[r2SCAN meta-GGA] B2 CuPd: phonon-limited resistivity at 300 K = 3.7 μΩ cm; vs measured: resistivity 5.48 μΩ cm (polycrystal, 295 K, resistometry)
[r²SCAN+U] BaMoSbO6 (P312), at 600 K: median free path (heat carriers) = 6.4 nm, median speed (heat carriers) = 2.5 km/s, median lifetime (heat carriers) = 2.9 ps
[r2SCAN meta-GGA] TaO (tantalum monoxide) (#221): volume = 12.4 Å³/atom; vs measured: TaO (Fm-3m): volume 10.81 Å³/atom (diffraction)
[r2SCAN meta-GGA] SrO3 (#41): largest Pockels coefficient = 2.99 pm/V, largest n3r = 13.7 pm/V, largest n3r over the permittivity along the field = 2.08 pm/V
[r2SCAN meta-GGA] Ag7ScF12 (R-3): mean phonon frequency (Ag) = 97 cm-1, mean phonon frequency (Sc) = 288 cm-1, mean phonon frequency (F) = 206 cm-1
[r2SCAN meta-GGA] delta′-strontium metasilicate: highest mode slope = 4.1 cm-1/GPa, highest mode Gruneisen parameter = 0.33, least Gruneisen parameter of modes from 50 cm-1 = 0.12, bulk modulus = 85 GPa; vs measured: SrSiO3 (Pm-3m): bulk modulus 211 GPa (diamond-anvil cell P-V data)
[r2SCAN meta-GGA] Sr4O(SeO3)Se2 (Pm): largest longitudinal e = 0.45 C/m², largest longitudinal d = 23.5 pC/N, largest shear d = 35.6 pC/N, size of hydrostatic d = 2.5 pC/N, largest longitudinal g = 170 mV m/N, largest thickness coupling k2 = 2.7 %
[r²SCAN+U] CrAlCa2O5 (#46), at a temperature of 600 K: frequency below which heat is carried in 100 nm grains (50%) = 101 cm-1, frequency below which heat is carried in 100 nm grains (90%) = 510 cm-1